Computed values

Q: What does DFT-PBE give for SiGe in R-3m (+3% biaxial strain in the (10-10) plane, other dimensions held)?
A: The mean distance to the closest neighbouring atom is 2.456 Å, the minimum distance from Ge to its nearest neighbors is 2.480 Å and the longest Ge–neighbour distance in the first coordination sphere is 2.504 Å.

Q: What does DFT (LDA) give for CdLiH$_2$ in P4/mmm (at 10 GPa)?
A: The atomic volume is 9.5 Å3/atom.

Q: What does DFT-PBEsol give for PtRuS$_4$ in Cmmm (at 3 GPa)?
A: The near-Fermi-level density of states (DOS, window half-width ≈ 0.2 eV) is 0.865 states/eV per atom.

Experimentally, unstrained ZrSiO4 (zircon, tetragonal, I41/amd) has a highest zone-centre phonon of 1008 cm⁻¹ (Raman spectroscopy).
Task: estimate the DFT-PBE result for ZrSiO$_4$ in Cmmm (on the lattice of TiSiO4) (remark: without LO-TO splitting).
Answer: top zone-centre optical mode 958 cm^-1